Simulation summary

| crystal | symmetry | case | method | remark | result | measured |
|---|---|---|---|---|---|---|
| Hf$_{2}$Mn$_{3}$Ga intermetallic | P6$_{3}$/mmc | substitutional Al impurity at the Ga site, sublattice concentration 1/6 | r2SCAN meta-GGA | - | unit-cell parameter a 4.926 Å; c lattice constant 8.187 Å; average distance from the dopant site to its 6 nearest neighbors 2.546 Å; atomic volume change ΔΩ/Ω$_{0}$ 0.112 % | - |
| Ag$_{3}$SbSe$_{3}$Te | R3m | - | r2SCAN meta-GGA | - | computed VBM–CBM gap 0.6 eV | - |
| GeO | Pmn2$_{1}$ | two-dimensional structure, 2 layers thick | HSE06 hybrid DFT | - | E$_{vac}$ − E$_{CBM}$ 3.0 eV | - |
| InSc$_{4}$C$_{2}$S | P$\bar{6}$m2 | (11$\bar{2}$0) surface, thickness t = 8.4 Å | DFT-LDA | doubtful: it includes the strain energy of another functional's geometry | γ$_{surf}$ 1.7 J/m² | - |
| AlNb$_{4}$C$_{3}$ MAX phase | - | substitutional Mg impurity at the Al site, 25% Mg-doped | r2SCAN meta-GGA | - | density of states within about 0.4 eV of the Fermi energy 0.304 states/eV per atom | - |
| copper aluminum telluride Cu$_{3}$AlTe$_{4}$ | P$\bar{4}$3m | substitutional Co impurity at the Al site, sublattice concentration 1/4 | r2SCAN meta-GGA | - | unit-cell parameter a 5.822 Å; average distance from the dopant site to its 10 nearest neighbors 2.778 Å; atomic volume change ΔΩ/Ω$_{0}$ -0.406 % | - |
| lanthanum platinum copper germanide La$_{2}$PtCuGe$_{4}$ | Amm2 | (010) surface, thickness t = 6.5 Å | N12 | - | workfunction 3.5 eV | - |
| lanthanum iron palladium oxide La$_{2}$FePdO$_{6}$ | R$\bar{3}$ | neutral Fe on the La site, pure-element reservoirs, 30-atom supercell | HSE06 hybrid DFT | not the ground state; doubtful: it includes the strain energy of another functional's geometry | energy of formation 5.7 eV | - |
| orthorhombic MgGeN$_{2}$ | - | - | B3LYP | - | computed largest spacing between adjacent energy levels near the Fermi level 4.452 eV; computed highest occupied to lowest unoccupied eigenvalue gap 4.452 eV | MgGeN2 (Pna21): band gap = 4.28 eV (film, optical transmittance) |
| wolframite-type NbScO$_{4}$ | - | substitutional vanadium impurity at the Nb site, 25% V-doped | HSE06 hybrid DFT | - | computed largest spacing between adjacent energy levels near the Fermi level 4.078 eV; computed highest occupied to lowest unoccupied eigenvalue gap 4.078 eV | NbScO4 (P2/c): optical gap = 4.8 eV (from a fit with excitons, not a Tauc plot, at room temperature, by diffuse reflectance, on a powder) |
| Co$_{2}$Pt$_{2}$Cu$_{3}$ intermetallic | C2/m | - | DFT (PBEsol) | - | heat of formation 0.0 eV per atom | - |
| Mg$_{2}$AsSb$_{3}$ | Cmc2$_{1}$ | - | HSE12s | - | optical transition energy (median) 2.650 eV | - |
| rubidium lithium rhodium fluoride RbLiRhF$_{6}$ | P312 | - | SevenNet-0+D3(BJ) (machine-learned potential) | - | bulk elastic modulus 29 GPa | - |
| Pt5Pd | P4/mmm | (110) surface, 7.8 Å film | MACE-MPA-0 (machine-learned potential) | - | γ$_{surf}$ 2.0 J/m² | - |
| chalcopyrite BeGeN$_{2}$ | - | (110) surface, thickness t = 5.9 Å | DFT-LDA | - | computed VBM–CBM gap 2.1 eV | bulk BeGeN2 (Pmc21): band gap = 4.9 eV (powder, diffuse reflectance) |
| La3AuAl3Si2 | P-62m | - | DFT (PBEsol) | - | frequency of the lowest Γ-point optical mode (negative values denote imaginary frequencies) 54.53 cm-1 | - |